Formula & Symmetry & Theory & Remark & Compression modulus [GPa] & experimental value \\
\hline
Ga$_3$In$_2$As$_5$ & C2, monoclinic & PET-OMat-S (machine-learned potential) & - & 54 & - \\
FeTeO$_4$F & C2/c, monoclinic & DFT-PBEsol & not the ground state & 42 & - \\
Ru$_2$Cl$_3$Br$_3$ & Amm2, orthorhombic & rVV10 & - & 22 & - \\
MgBe$_3$ & P$\bar{6}$m2, hexagonal & DFT-r2SCAN & - & 81 & - \\
ThGeSe & I4/mmm, tetragonal & DFT-PBEsol & - & 99 & - \\
PdSeS & P21/c & PET-OMAD-S (machine-learned potential) & - & 36 & - \\
CdZnMgO$_3$ & Cm, monoclinic & SevenNet-0 (machine-learned potential) & - & 112 & - \\
SnPbSSe & R3m, rhombohedral & PET-OMAD-S (machine-learned potential) & - & 53 & - \\
Ga$_2$ScYO$_6$ & R3, rhombohedral & DFT-r2SCAN & - & 187 & - \\
Al$_2$Ag$_2$SeS$_3$ & C2, monoclinic & MACE-MPA-0 (machine-learned potential) & - & 56 & - \\
ScAl3O6 & R3 & MACE-MPA-0 (machine-learned potential) & - & 204 & - \\
Cd$_2$AsP$_3$ & C2, monoclinic & DFT (LDA) & - & 55 & - \\
Sn$_6$CuAu$_5$ & P$\bar{3}$m1, trigonal & MACE-MPA-0 (machine-learned potential) & - & 72 & - \\
IrMn$_2$Mg & Ama2, orthorhombic & MACE-MPA-0 (machine-learned potential) & not the ground state & 100 & - \\
Ca4Sb2Se & P-6m2 & DFT-PBEsol & - & 35 & - \\
AcLa$_3$ & Pm$\bar{3}$m, cubic & PET-OMat-S (machine-learned potential) & - & 21 & - \\
CdAu3P6 & C2 & SevenNet-l3i5 (machine-learned potential) & - & 66 & - \\
ZrHf$_3$N$_4$ & Pm$\bar{3}$m, cubic & DFT-PBEsol & - & 288 & - \\
GaAlPSb & Pm, monoclinic & PET-OMat-S (machine-learned potential) & - & 57 & - \\
Al$_2$PO$_5$ & P$\bar{1}$, triclinic & SevenNet-l3i5+D3(BJ) (machine-learned potential) & - & 110 & - \\
Ga$_4$SbP$_3$ & P$\bar{4}$3m, cubic & DFT-PBE & - & 65 & - \\
NiFeMn & P3m1, trigonal & MEAM (force field) & - & 164 & - \\
ZrZn$_4$P$_2$As$_2$ & P4/mmm, tetragonal & SevenNet-0 (machine-learned potential) & - & 75 & - \\
Zn$_3$MgSe$_4$ & Pm$\bar{3}$m, cubic & PET-OMat-S (machine-learned potential) & - & 72 & - \\
MnPbCl$_2$I$_2$ & P2/m, monoclinic & MACE-MPA-0+D3(BJ) (machine-learned potential) & - & 18 & - \\
ReO3-type MoO$_3$ & Pm$\bar{3}$m, cubic & DFT-PBEsol & - & 226 & - \\
B2 AlRu & Pm$\bar{3}$m, cubic & PET-MAD-S 1.6 (machine-learned potential) & - & 200 & bulk modulus = 208 GPa (polycrystal, experimental column of Table 8) \\
SnMg$_3$Si$_2$N$_6$ & P31m, trigonal & PET-OMat-S+D3(BJ) (machine-learned potential) & - & 146 & - \\
Bi$_8$O$_8$TeSe$_3$ & C2/m, monoclinic & SevenNet-l3i5 (machine-learned potential) & - & 75 & - \\
HfSn2Se6 & C2/m & PET-OMat-S+D3(BJ) (machine-learned potential) & - & 36 & - \\
W$_3$Nb & Fm$\bar{3}$m, cubic & DFT-PBE & - & 271 & - \\
xenotime YPO4 & I41/amd & SevenNet-l3i5 (machine-learned potential) & - & 134 & bulk modulus = 132 GPa (zircon, ultrasound) \\